VSnS$_4$, two-dimensional (2D) nanosheet | PBEsol | electronic density of states near the Fermi level (within about 0.2 eV): 0.425 states/eV per atom | spin polarization ratio near the Fermi energy: 50.20 % | largest atomic spin magnetic moment: 0.623 μ_B
Ti$_2$ZrVSi$_4$ [Pmmm, No. 47], fixed Ti$_2$TaVSi$_4$ cell | LDA | electronic density of states near the Fermi level (within about 0.2 eV): 0.562 states/eV per atom
AuCuSn [I4/mmm, No. 139] | PBEsol+D3(BJ) | electronic density of states near the Fermi level (within about 0.2 eV): 0.273 states/eV per atom
eta2-AlCu [C2/m] | r2SCAN | electronic density of states near the Fermi level (within about 0.2 eV): 0.193 states/eV per atom
ordered PtS$_{0.5}$Te$_{0.5}$, two-dimensional (2D) nanosheet, uniaxial strain of +1% parallel to the shortest primitive vector, no Poisson relaxation | WC | electronic density of states near the Fermi level (within about 0.2 eV): 0.562 states/eV per atom
hexagonal close-packed nickel | r2SCAN | electronic density of states near the Fermi level (within about 0.2 eV): 1.918 states/eV per atom | spin polarization ratio near the Fermi energy: -85.71 % | largest atomic spin magnetic moment: 0.797 μ_B [observed: Ni (Fm-3m): ordered moment 0.62 μB (for Ni, neutron scattering)]
ThCr2Si2-type LaPd$_2$As$_2$ | revPBE | electronic density of states near the Fermi level (within about 0.2 eV): 0.341 states/eV per atom
Ni$_2$PdIn$_3$ [Cmmm, No. 65] | LDA (VWN) | electronic density of states near the Fermi level (within about 0.2 eV): 0.504 states/eV per atom